Computed values

Formula	Symmetry	Case	Method	Result	lab value
LaPrCl6	P-6, hexagonal	-	LDA	magnetization M 0.25 Bohr magnetons per atom	-
Ni3Pd	Fm-3m, cubic	at 8 GPa	GGA-PBE	magnetization M 0.51 Bohr magnetons per atom	Ni0.75Pd0.25 (alloy, Fm-3m) at ambient pressure: saturation moment per atom = 0.59 μB
wurtzite copper(I) iodide	-	+3% uniaxial strain along [0001], other dimensions held	LDA	energy relative to the unstrained structure 6.984 meV per atom; uniaxial stress σ (positive in tension) 2.859 GPa	-
SrPt3O6	Cmmm, orthorhombic	-	vdW-DF	E_f -1.20 eV/atom	-